DFT results

## MnCl2 (C2/m), +4.5% shear strain between [010] and [100]
rev-vdW-DF2 results
remark: doubtful
harmonic mean of the directional hole effective masses: 2.074 m_e

## ordered In0.5Ga0.5N (Cm)
DFT (PBEsol) results
harmonic mean of the directional hole effective masses: 0.161 m_e

## HfSn3O8 (Immm)
DFT (PBE) results
harmonic mean of the directional hole effective masses: 1.625 m_e

## 3R-MoSe2, +1.5% equibiaxial strain in (0001)
PBE+D3(BJ) results
harmonic mean of the directional hole effective masses: 0.782 m_e
strain-induced change in total energy: 5.637 meV per atom
average in-plane stress (tensile positive): 3.108 GPa
experiment: MoSe2 (P63/mmc): hole mass 0.6 m_e (monolayer, 80 K, micro-ARPES)